Calculated properties

Ge3Si5C4 [Pm] | LDA (remark: doubtful: it includes the strain energy of another functional's geometry) | enthalpy of formation: 0.55 eV per atom
Ta$_9$Co$_2$S$_6$ [P$\bar{6}$2m], -0.75% (0001) biaxial strain | PBE | out-of-plane strain ε$_⊥$ for the (0001) orientation: 0.705 %
zincblende CuBr, +3% (001) biaxial strain | rev-vdW-DF2 | V/N: 23.2 Å³ per atom; vs experiment: unstrained CuBr (F-43m): volume = 23.09 Å³/atom (diffraction)
L12 YTl$_3$ | PBEsol | bulk modulus B: 56 GPa
HfTiSe$_2$Te$_2$ [P3m1], -1.5% (0001) biaxial strain | r2SCAN+D3(BJ) | out-of-plane strain ε$_⊥$ for the (0001) orientation: 0.795 %
In$_2$SeS [R3m] | r2SCAN (remark: doubtful: it includes the strain energy of another functional's geometry) | enthalpy of formation: -0.68 eV per atom
Ta$_2$AsP [P$\bar{6}$m2], ordered P$\bar{6}$m2 structure with 62% unlike-atom pairs | PET-OMAD-S (machine-learned potential) | enthalpy of formation: -0.79 eV per atom
PbSi$_6$C$_5$Ge$_2$ [R3m] | PBE | average DOS within approximately ±0.4 eV of the Fermi level: 0.142 states/eV per atom